DFT results

| formula | symmetry | system | functional | remark | result | experiment |
|---|---|---|---|---|---|---|
| Mg3CdZn2Te6 | Pm | - | mBJ | - | hole effective mass (harmonic mean over directions) 0.435 m_e | - |
| Th2Sn | I4/mcm | on the lattice of Th2Ge | DFT (r2SCAN) | - | lowest ω_opt(Γ) (< 0 if imaginary) 78.01 cm-1 | - |
| cubic CaTiO3 | Pm-3m | - | DFT (PBEsol) | - | cell volume per atom 11.4 Å³ per atom | CaTiO3 (Pnma): volume = 11.18 Å³/atom (diffraction) |
| Hf2V2Si3Ge | Pm | +2.4% biaxial strain in the (001) plane | DFT (r2SCAN) | doubtful | strain energy 13.96 meV/atom | - |
| Zr10Pb7 | P-31m | - | PET-OMat-S (machine-learned potential) | - | ΔEf -0.27 eV atom⁻¹ | - |
| Ru2Rh | C2/c | - | TPSS | - | DOS within ~0.2 eV of EF 0.842 states/eV per atom | - |
| Ge3Si3N8 | Pm | - | DFT (PBEsol) | - | hole effective mass (harmonic mean over directions) 1.281 m_e | - |
| cubic CsPbBr3 | - | +2% uniaxial strain along [110] | DFT (PBEsol) | - | lowest ω_opt(Γ) (< 0 if imaginary) -25.26 cm-1 | - |